DFT results

Q: What does DD-RSH-CAM give for F replacing Te in zinc telluride (P6_3mc) (2b site (1/3, 2/3, 0.84))?
A: The transition level ε(1+/1-) measured from the VBM is 1.52 eV and the transition level ε(1+/1-) measured down from the CBM is 1.30 eV.

Task: estimate the r²SCAN with HSE06 band edges result for Cl replacing O in hexagonal delafossite copper scandium oxide (at the allowed chemical potentials that minimize its formation energy) (remark: further charges may be stable).
Answer: E_form at the VBM (q = +1) 1.05 eV, E_form at the VBM (q = 0) 3.73 eV and E_form at the VBM (q = -1) 6.34 eV

Q: What does r²SCAN with HSE06 band edges give for W replacing Nb in Ba6SnNb4O18 (R-3m) (direct coordinates 0 0 0.45, Wyckoff symbol 6c) (remark: further charges may be stable)?
A: The no. of unpaired electrons for defect charge +1 is 0.00 and the no. of unpaired electrons for defect charge 0 is 1.

Q: What does r²SCAN with HSE06 band edges give for Sr on the Li site in LiSr2(CN2)Br3 (Fd-3m) (at the allowed chemical potentials that minimize its formation energy) (remark: further charges may be stable)?
A: The defect formation energy with EF halfway between the VBM and CBM is -0.65 eV.

Task: estimate the r²SCAN with HSE06 band edges result for Sn vacancy in SnTa2O6 (C2/c) (in the growth that favours it most) (remark: further charges may be stable).
Answer: defect formation energy with EF halfway between the VBM and CBM 0.82 eV

Task: estimate the r²SCAN result for W migration by the interstitial mechanism in YOF (R-3m) (rhombohedral, charge +2) (remark: In r2SCAN the search met a form with two or more host atoms on other elements' sites, 3.1 eV under the path's top).
Answer: migration barrier in the (0 0 1) plane 4.32 eV and upper bound for the barrier height of long-range 3-D migration 5.68 eV

Task: estimate the r²SCAN result for a neutral Si vacancy in Ge3Si13 (P1) (1a site (0.87, 0.62, 0.13), Si-rich conditions).
Answer: defect formation energy 3.4 eV

Q: What does r²SCAN+rVV10 give for the Sr6Te3SeS2(131) surface (C2/m) (Sr6Te3SeS2 termination above Sr6Te3SeS2)?
A: The surface energy is 0.5 J/m2.

Task: estimate the HSE result for the Ba2CaUO6(001) surface (P2_1/c) (O termination above 2 Ba, from the bulk band edges).
Answer: electron affinity (EA) 0.8 eV

Q: What does r²SCAN with HSE06 band edges give for F replacing S in BiAl2S4 (P4/nnc) (at the allowed chemical potentials that minimize its formation energy)?
A: The E_form at the VBM (q = +1) is -0.41 eV, the E_form at the VBM (q = 0) is 1.93 eV and the E_form at the VBM (q = -1) is 4.30 eV.

Task: estimate the r²SCAN with HSE06 band edges result for N on O's site in BiGaTeO6 (P312) (in the growth that favours it most) (remark: further charges may be stable).
Answer: E_form at the VBM (q = 0) 4.11 eV and E_form at the VBM (q = -1) 5.25 eV

Q: What does HSE give for C2H9BKN (P2_1/c)?
A: The theoretical band gap of the monolayer is 4.65 eV.

Q: What does r²SCAN+rVV10 with HSE06 band edges give for Zr replacing Sc in Sc2TeS2 (Immm) (at the allowed chemical potentials that minimize its formation energy) (remark: further charges may be stable)?
A: The E_form at the VBM (q = +1) is -0.66 eV, the E_form at the VBM (q = 0) is 0.57 eV and the E_form at the VBM (q = -1) is 2.53 eV.

Task: estimate the HSE result for the GaCrSnO6(101) surface (P4_2nm) (O termination above Cr, from the bulk band edges).
Answer: electron affinity (EA) 6.8 eV

Q: What does r²SCAN give for a neutral Ga vacancy in GaNb4Se8 (F-43m) (Ga-rich) (remark: Another defect let the crystal relax to a form that is 10 meV per atom lower, so the crystal is unstable at 0 K)?
A: The defect formation energy is 1.9 eV.

Task: estimate the r²SCAN result for the Ba2Cr3As2O2(100) surface (I4/mmm) (Ba2Cr3As2O2 termination above Ba2Cr3As2O2).
Answer: isotropic part of the surface stress tensor (positive for tension) 0.1 N/m

Q: What does r²SCAN give for trigonal V6C5?
A: The atomic volume is 10 Å3/atom.
Experimentally, it has a volume of 9.79 Å³/atom (diffraction).

Q: What does r²SCAN with HSE06 band edges give for N replacing O in strontium tellurate (Pbcn) (position 8d, fractional coordinates 0.19, 0.46, 0.57, growth limit with the lowest E_form for this defect)?
A: The E_form at the VBM (q = +1) is 4.10 eV, the E_form at the VBM (q = 0) is 4.28 eV and the E_form at the VBM (q = -1) is 6.57 eV.

Task: estimate the r²SCAN result for the ScHfSb(101) surface (P4/nmm) (Sb termination above Hf).
Answer: isotropic part of the surface stress tensor (positive for tension) 1.8 N/m

Task: estimate the r²SCAN result for a configurationally random alloy of MgGe0.125Si0.875N2 (Pna2_1).
Answer: alloy formation energy relative to the end members 2.9 meV atom⁻¹, Ω (regular solution model) 0.106 eV per shared site, density ρ 3.32 g cm⁻³ and relative excess volume V^E/V_Vegard 0.0 %

Q: What does r²SCAN give for the Th2Ge(110) surface (I4/mcm) (Th termination above 2 Ge)?
A: The work function Φ is 2.9 eV.

Task: estimate the r²SCAN result for Ge replacing Si in β-silicon nitride.
Answer: transition level ε(0/2-) measured from the VBM 4.03 eV

Task: estimate the r²SCAN+U result for the (1-11) surface of SrCo2(PO4)2 (P-1) (ending in O over Co).
Answer: E_CBM − ESS (lowest unoccupied surface state) 0.70 eV and isotropic part of the surface stress tensor (positive for tension) 0.0 N/m

Q: What does HSE give for the K3DyAs2S8(11-1) surface (C2/c) (a half layer of K termination above K and S, from the bulk band edges) (remark: 4f levels left out)?
A: The ionisation energy is 4.9 eV.

Q: What does r²SCAN+rVV10 with HSE06 band edges give for In replacing Cd in Cd4Te3Se (Pmm2) (1a site (0, 0, 0), most favorable growth conditions for the defect)?
A: The E_form at the VBM (q = +1) is -0.84 eV and the E_form at the VBM (q = 0) is 0.55 eV.

Q: What does r²SCAN+rVV10 with HSE06 band edges give for Sn replacing As in K2AgAs3Se6 (P2_1/c) (reduced coordinates (0.39, 0.17, 0.51), position 4e)?
A: The zero-phonon line energy E_ZPL for capture of an electron by the defect with charge 0 is 1.43 eV, the reorganization energy for electron capture by the q = 0 defect is 0.27 eV, the average phonon energy for electron capture in charge state 0 is 18 meV, the lower limit on the Huang–Rhys factor for electron capture by a center of charge 0 is 15.1, the classical barrier for electron capture by multiphonon emission at a center of charge 0 is 1.28 eV and the emission peak energy for radiative electron capture in charge state 0 is 1.17 eV.

Q: What does HSE give for Mg replacing In in InGa7As8 (F-43m)?
A: The transition level ε(0/1-) measured from the VBM is 0.03 eV and the transition level ε(0/1-) measured down from the CBM is 1.02 eV.

Q: What does r²SCAN+rVV10 with HSE06 band edges give for Cd vacancy in Ag2CdSiSe4 (I-42m) (remark: further charges may be stable)?
A: The no. of unpaired electrons for defect charge 0 is 0.00, the no. of unpaired electrons for defect charge -1 is 1 and the no. of unpaired electrons for defect charge -2 is 0.00.

Q: What does HSE give for Zr replacing Hf paired with Ta replacing Hf in hafnium oxide (Pca2_1)?
A: The net magnetic moment of the defect with charge +1 is 0 μB, the net magnetic moment of the defect with charge 0 is 1 μB, the net magnetic moment of the defect with charge -1 is 2 μB and the net magnetic moment of the defect with charge -3 is 0 μB.

Q: What does r²SCAN+rVV10 with HSE06 band edges give for Fe replacing Ge in Ba2GeS4 (Pnma) (at the allowed chemical potentials that minimize its formation energy) (remark: The perfect crystal gains by a distortion that a defect or a carrier set off in another calculation, so it is probably unstable at 0 K, and these numbers are for the undistorted form)?
A: The E_form at the VBM (q = +2) is -0.41 eV, the E_form at the VBM (q = +1) is -0.17 eV, the E_form at the VBM (q = 0) is 0.53 eV, the E_form at the VBM (q = -1) is 1.73 eV, the E_form at the VBM (q = -2) is 4.54 eV and the E_form at the VBM (q = -3) is 8.28 eV.

Task: estimate the HSE result for a Ga vacancy paired with Zn replacing Ga in zinc-blende gallium phosphide (F-43m) (remark: Zn_Ga–v_Ga can rearrange into a lower defect; v_Ga can rearrange into a lower defect).
Answer: association energy (positive means attraction) for (Zn_{Ga}-V_{Ga}) (q = -3) formed from Zn_{Ga} (q = -1) + V_{Ga} (q = -2) -0.41 eV and association energy (positive means attraction) for (Zn_{Ga}-V_{Ga}) (q = -4) formed from Zn_{Ga} (q = -1) + V_{Ga} (q = -3) -1.01 eV

Task: estimate the HSE result for the Sr2HfGeO6(001) surface (P4/mmm) (HfO2 termination above SrO, from the bulk band edges).
Answer: electron affinity (EA) 2.0 eV